First-principles data

LiLu2RuO6 [C2/m, #12] | GGA-PBEsol | ρ 8.274 g/cc | mean distance to the closest neighbouring atom 1.990 angstrom | lattice parameter a 9.514 angstrom | b 5.307 angstrom | lattice parameter c 5.280 angstrom | lattice parameter β (conventional cell) 123.5 deg
FeSbSe [P21/c, #14], -2.4% (001) biaxial strain | r²SCAN | hole effective mass (harmonic mean over directions) 0.843 m_e | energy relative to the unstrained structure 20.80 meV per atom | mean in-plane stress (negative in compression) -8.013 GPa
SrSiOSe2 [P212121] | HSE | heat of formation -1.95 eV per atom
half-Heusler TiNiSn [F-43m] | SevenNet-0 (machine-learned potential) | bulk modulus B 123 GPa; vs experiment: bulk modulus 124.9 GPa
ordered In0.4Ga0.6P0.8Sb0.2 [Cm, #8], uniaxially strained by -1.2% along [010] | r²SCAN | lattice parameter a 13.41 angstrom | b 4.027 angstrom | lattice parameter c 10.00 angstrom | ρ 4.794 g/cc | mean distance to the closest neighbouring atom 2.424 angstrom | shortest bond length from P to its first coordination sphere 2.366 angstrom
ordered Mg0.2Hg0.8Se0.2Te0.8 [Imm2, #44] | HSE | calculated direct gap E_g,dir 0.391 eV | hole effective mass (harmonic mean over directions) 0.331 m_e
C2F6Zn [P21/c, #14], at 2 GPa | HSE06+D3 | calculated direct gap E_g,dir 6.577 eV
Si [P42/mnm, #136] | Tersoff (force field) | mean atomic volume 23.1 A^3/atom; vs experiment: Si (Fd-3m): volume 20.02 Å³/atom (298 K, diffraction)